Calculations on the (311) surface of Cu2O (Pn-3m) (3.8 Å film) with vdW-DF2 (remark: doubtful: it includes the strain energy of another functional's geometry) yield a surface energy σ of 1.01 J/m^2.
Calculations on the CaZrP(100) surface (P4/nmm) (14.4 Å film) with GGA-PBEsol yield a work function of 3.43 eV.
Calculations on the Au$_{8}$CuIn$_{2}$(001) surface (Immm) (17.7 Å film) with r²SCAN yield an electronic density of states near the Fermi level (within about 0.2 eV) of 0.322 states/eV per atom.
With OFR2, we obtain for a neutral Sr interstitial (Sr$_{i}$) in SrPb$_{2}$F$_{6}$ (Immm) (36-atom cell, from the pure elements) (remark: doubtful: it includes the strain energy of another functional's geometry) an E$_{f}$ of -1.15 eV.
Calculations on a neutral Tl interstitial (Tl$_{i}$) in Cs$_{4}$TlCl$_{5}$ (I4) (40-atom cell) with GGA-PBEsol yield a cell spin magnetic moment of 1 Bohr magnetons and a max. atomic spin moment m$_{s}$ of 0.173 Bohr magnetons.
Calculations on the (100) surface of Mg2ZnO3 (Cmc21) (4.9 Å film) with GGA-PBEsol yield a surface energy σ of 1.46 J/m^2.
With optB86b-vdW, we obtain for MnP-type ZrTe (Pnma) a volume per atom of 24.3 Å3/atom. Measurements on it find a volume of 24.20 Å³/atom (293 K, diffraction).
Calculations on Co substituting for V in Mg3V2O8 (Cmce) (1 in 4) with SCAN yield a theoretical E$_{LUMO}$ − E$_{HOMO}$ of 1.227 eV.
Calculations on a neutral P vacancy (V$_{P}$) (site 3 of 5) in In$_{7}$GaP$_{5}$As$_{3}$ (P3m1) (48-atom cell) with M05 (remark: doubtful) yield a theoretical largest E$_{g}$ near the Fermi energy of 0.323 eV and a cell spin magnetic moment of 1 Bohr magnetons.
With PBEsol+D3(BJ)-ATM, we obtain for the U$_{2}$N$_{2}$Te(101) surface (I4/mmm) (7.3 Å film) an electronic density of states near the Fermi level (within about 0.2 eV) of 1.725 states/eV per atom, a spin polarisation of the electronic states near the Fermi level of 98.80 % and a max. atomic spin moment m$_{s}$ of 1.516 Bohr magnetons.
Calculations on the NiZnAs(001) surface (P4/nmm) (11.0 Å film) with r²SCAN yield a work function of 4.44 eV.
Calculations on the Sr$_{3}$In$_{4}$Ge$_{2}$(110) surface (C2/m) (17.2 Å film) with GGA-PBEsol yield a work function of 3.46 eV.